DFT results

At the PBEsol+D3 level, the (110) surface of cubic BAs (space group F-43m) (10.1 Å film) (remark: doubtful: it includes the strain energy of another functional's geometry) shows a specific surface energy of 1.99 J/m². According to WC, MoWSi4 (100) (space group C2/m, no. 12) (t_film = 3.9 Å) has a WF of 4.50 eV. At the DFT-LDA level, a Si dopant on an In site in chalcopyrite copper indium diselenide (1 out of 8) (remark: doubtful: it includes the strain energy of another functional's geometry) shows an energy of substitution of 1.46 eV. According to WC, MoGeSi (110) (space group I4mm, no. 107) (t_film = 6.9 Å) has a density of states within about 0.2 eV of the Fermi energy of 0.740 states/eV per atom. At the HSE06 hybrid DFT level, a Sb dopant on a Mg site in ScMgKN2 (space group P-4m2, no. 115) (1 out of 8) (remark: doubtful: the moment doesn't fit the electron count, so bands are partly filled on this k-mesh) shows a calculated maximum gap around the Fermi energy of 1.769 eV, a calculated energy gap between occupied and unoccupied states of 0.000 eV, a total spin moment per cell of 0.750 μ_B and a maximum local spin moment of 0.013 μ_B. According to TPSS, VTaSe8 (space group P422, no. 89) has a net magnetization of 0.07 μ_B/atom. According to DFT (PBE), a neutral Mo-site vacancy in W2MoN3 (space group R32, no. 155) (24-atom supercell, referenced to the pure elements) (remark: doubtful: it includes the strain energy of another functional's geometry) has an E_f of -1.91 eV. According to HSE06@PBE, GaAl5N6 (space group R3) has a calculated maximum gap around the Fermi energy of 4.915 eV and a calculated energy gap between occupied and unoccupied states of 4.915 eV. In experiments on HgIn2Se4 (I-4), the band gap is 1.45 eV. According to HSE06@PBE, HgIn2Se4 (space group C2) has a calculated band gap E_g of 1.32 eV. According to DFT (PBEsol), the (001) surface of In2MoO6 (space group P42/mnm) (9.6 Å film) (remark: doubtful: it includes the strain energy of another functional's geometry) has a specific surface energy of 1.21 J/m². At the DFT (PBE) level, a (0001) film of Rb3Bi (about 12 Å thick, with Na for the outermost Rb) shows a mean distance to the closest neighbouring atom of 3.643 Å, a thickness between the outermost atoms of 8.602 Å and a distance from a substituent to the closest unsubstituted atom of the slab of 3.486 Å. At the r2SCAN meta-GGA level, Sb substituting for As in rock-salt SnAs (space group Fm-3m) (6.25% Sb) shows a lattice parameter a of 5.779 Å, an average bond length at the dopant site (6 nearest neighbors) of 2.973 Å and a ΔV/V (per-atom volumes) of 1.487 %. At the r2SCAN meta-GGA level, RuZrSr2O6 (space group I4/m, no. 87) shows a lattice parameter a of 5.667 Å and a cell parameter along the c axis of 8.123 Å. Measurements on YNbO4 (M fergusonite (monoclinic), C2/c) find a highest zone-centre phonon of 832 cm⁻¹ (Raman-active modes only, Raman spectroscopy). According to DFT (PBE), yttrium niobate (space group P2/c, no. 13) (remark: without LO-TO splitting) has a highest phonon wavenumber at q = 0 (without LO–TO splitting) of 768 cm-1. According to DFT (PBEsol), Ga2PAs (space group P3m1, no. 156) has a lattice parameter a of 3.909 Å, a cell parameter along the c axis of 6.448 Å, a calculated density of 4.775 g/cm³, a mean distance to the closest neighbouring atom of 2.382 Å and a minimum atomic pair distance r_min of 2.365 Å. According to HSE06@PBE, the (010) surface of HfMoO5 (space group Cm) (7.7 Å film) has an E_vac − E_VBM of 8.15 eV. Experiment gives bulk MgSiO3 (enstatite, Pbca) a band gap of 8.8 eV (300 K, normal-incidence specular reflectance). At the PBE+D3(BJ) level, the (100) surface of MgSiO3 (space group C2/m) (20.7 Å film) shows a calculated direct band gap of 3.399 eV. At the PBE+D3(BJ) level, a sheet of hexagonal gallium(II) sulfide (2L) shows a mean distance to the closest neighbouring atom of 2.342 Å, a thickness between the outermost atoms of 12.37 Å and an average layer spacing d_avg of 7.732 Å. At the r2SCAN meta-GGA level, a sheet of Janus PtSSe (4L) (remark: doubtful) shows a WF of 5.71 eV. According to r2SCAN+rVV10, a neutral O-site vacancy (site 1 of 4) in MoRe3O12 (space group P4/mmm, no. 123) (32-atom supercell, referenced to the pure elements) (remark: doubtful: it includes the strain energy of another functional's geometry) has an E_f of 4.06 eV. According to PET-MAD-S 1.6 (machine-learned potential), a B dopant on a C site (next to 4 Si) in WSiC2 (space group P3m1, no. 156) (1 out of 16) has an energy of substitution of 1.65 eV. At the DFT-LDA level, a Br dopant on a Te site in Mg2TeSe (space group P-4m2, no. 115) (1 out of 8) (remark: doubtful) shows a total spin moment per cell of 0.500 μ_B and a maximum local spin moment of 0.047 μ_B. According to DFT (PBEsol), SnIn5 (010) (space group C2/m, no. 12) (t_film = 6.8 Å) (remark: doubtful) has a mean distance to the closest neighbouring atom of 3.177 Å. According to PBE+D3(BJ), Hf3S5Se (space group Cm, no. 8) has a volume of 22.2 Å3/atom. At the PBE+D3(BJ) level, Zn2PI (space group R3m, no. 160) shows a c13 of 9.74 GPa, a c33 of 44.13 GPa and a c44 of 3.13 GPa. At the DFT (PBEsol) level, the (001) surface of Hf2NbN3 (space group Immm) (4.7 Å film) shows a specific surface energy of 2.99 J/m². At the PBE+D3(BJ) level, a sheet of NbOSe (space group P6_3mc, no. 186) (layer number N = 1) (remark: doubtful) shows a WF of 5.25 eV. According to DFT (PBEsol), marcasite chromium diantimonide (001) (t_film = 4.7 Å) has a WF of 4.11 eV. At the DFT (PBEsol) level, the (101) surface of RhPb2 (space group I4/mcm) (8.9 Å film) (remark: doubtful: it includes the strain energy of another functional's geometry) shows a specific surface energy of 0.74 J/m². According to DFT (PBEsol), a neutral Al-site vacancy (site 1 of 4) in Al5Nb3 (space group Pmmm, no. 47) (32-atom simulation cell, Nb-rich chemical potentials) has an E_f of 2.02 eV. According to SevenNet-0 (machine-learned potential), a neutral O-site vacancy (next to 1 Cu and 1 Li) in CuLa4LiO8 (space group Cmmm, no. 65) (28-atom supercell, referenced to the pure elements) has an E_f of 2.14 eV. According to DFT (PBEsol), Al3As2Sb (space group I-4m2) has a volume of 24.9 Å3/atom.